Calculated properties

1. CdZn5O6 [P3m1], -0.5% biaxial strain in the (0001) plane: DFT-PBE ε_zz (z normal to the (0001) plane) 0.452 %
2. PbZnS2 [P3m1]: DFT-HSE06 calculated E_g 1.33 eV
3. MnFe5Sn2Ge2 [Cm], +3% uniaxial strain along [100], other dimensions held: PBE+rVV10L net magnetic moment μ 1.12 μB per atom
4. L11 PtAg [R-3m]: PET-OMat-S (machine-learned potential) average volume per atom 16.4 Å^3/atom
5. GePb4C5 [R3m]: DFT (LDA) density of states within about 0.2 eV of the Fermi energy 0.387 states/eV per atom
6. AgCuIn2S4 [I-4]: DFT-r2SCAN (remark: doubtful: it includes the strain energy of another functional's geometry) enthalpy of formation -0.62 eV per atom
7. CoNi2 [P-3m1], +6.75% shear strain between [1-100] and [0001]: DFT-r2SCAN net magnetic moment μ 1.07 μB per atom
8. Hf3ZrO8 [Amm2], +0.8% biaxial strain in the (100) plane: DFT-r2SCAN average volume per atom 11.1 Å^3/atom
9. wurtzite SiC, started as wurtzite: SevenNet-0 (machine-learned potential) average volume per atom 10.5 Å^3/atom; vs experimental value: volume = 10.34 Å³/atom (diffraction)
10. Rh [Fm-3m]: DFT-PBEsol density of states within about 0.2 eV of the Fermi energy 1.216 states/eV per atom, mean Fermi speed 6.418 10⁵ m/s
11. ordered Ta0.5Nb0.5C [Fd-3m]: DFT (LDA) average volume per atom 10.8 Å^3/atom
12. NbSnS3Se [P3m1]: r2SCAN+rVV10 density of states within about 0.2 eV of the Fermi energy 0.390 states/eV per atom
13. MgMn6Sn6 [P6/mmm], spins alternating (0001) planes: DFT-PBEsol net magnetic moment μ 0.00 μB per atom
14. Mo2S3Te [Pmn21]: rev-vdW-DF2 average volume per atom 19.9 Å^3/atom
15. 1H-CaAlSi, +0.5% biaxial strain in the (0001) plane: MACE-MPA-0 (machine-learned potential) frequency of the lowest Γ-point optical mode (negative values denote imaginary frequencies) 86.52 cm⁻¹
16. YAlN2 [C2/m]: DFT-PBE frequency of the lowest Γ-point optical mode (negative values denote imaginary frequencies) 150.6 cm⁻¹, mean high-frequency relative permittivity 5.931, directionally averaged long-wavelength refractive index 2.435
17. CdHgBeTe3 [P3m1]: GW (G0W0 from PBE) calculated smallest direct gap 0.857 eV
18. Rb2Ge2Cl3Br3 [P-4m2]: PET-OMAD-S (machine-learned potential) (remark: without LO-TO splitting) highest optical phonon frequency at Γ 199 cm⁻¹
19. TaO2F [P42/mmc], at 4.5 GPa: DFT-PBE calculated smallest direct gap 2.537 eV; vs experimental value: TaO2F (perovskite-type with empty A site, Pm-3m) at ambient pressure: band gap = 4.1 eV (powder, diffuse reflectance)
20. ScLuO3 [P3m1]: MACE-MPA-0 (machine-learned potential) (remark: without LO-TO splitting) highest optical phonon frequency at Γ 519 cm⁻¹
21. ordered Cd0.5Hg0.5Te [P4/mmm], +0.75% uniaxial strain along [001]: PET-OMat-S (machine-learned potential) average volume per atom 29.0 Å^3/atom
22. HfGeSi2O8 [Immm]: GW (G0W0 from PBE) calculated E_g 4.74 eV
23. Fe5B2Si [I4/mcm], +1.5% uniaxial strain along [001], other dimensions held: RPBE calculated E_g 0.00 eV; vs experimental value: unstrained Fe5B2Si (I4/mcm): band gap = 0 eV (metallic, no gap)
24. ZnSiN2 [P3m1]: DFT-PBEsol average volume per atom 10.5 Å^3/atom
25. cubic BaTiO3 [Pm-3m], -3% uniaxial strain along [111]: DFT-r2SCAN strain energy 12.61 meV per atom, axial stress under uniaxial loading (tensile positive) -10.26 GPa
26. Sn2Si2CGe3 [R3m]: DFT-PBE calculated E_g 0.00 eV
27. TaNbV2O10 [Pm]: PET-OMAD-S (machine-learned potential) (remark: without LO-TO splitting) highest optical phonon frequency at Γ 986 cm⁻¹
28. RuCo3Si4 [R3]: DFT (LDA) net magnetic moment μ 0.00 μB per atom
29. CuPt-ordered InGaP2 [R3m], +0.75% biaxial strain in the (0001) plane: MACE-MPA-0+D3(BJ) (machine-learned potential) average volume per atom 23.4 Å^3/atom
30. delta-WN: PW91 (remark: doubtful: it includes the strain energy of another functional's geometry) energy relative to wurtzite 7.61 meV per atom
31. MgZnO2 [P3m1], +1.6% biaxial strain in the (0001) plane, other dimensions held: DFT-PBE calculated smallest direct gap 1.387 eV; vs experimental value: MgZnO2 (alloy, P63mc): band gap = 4.5 eV (film)
32. CoSi [P63/mmc], started as wurtzite: DFT (LDA) average volume per atom 14.1 Å^3/atom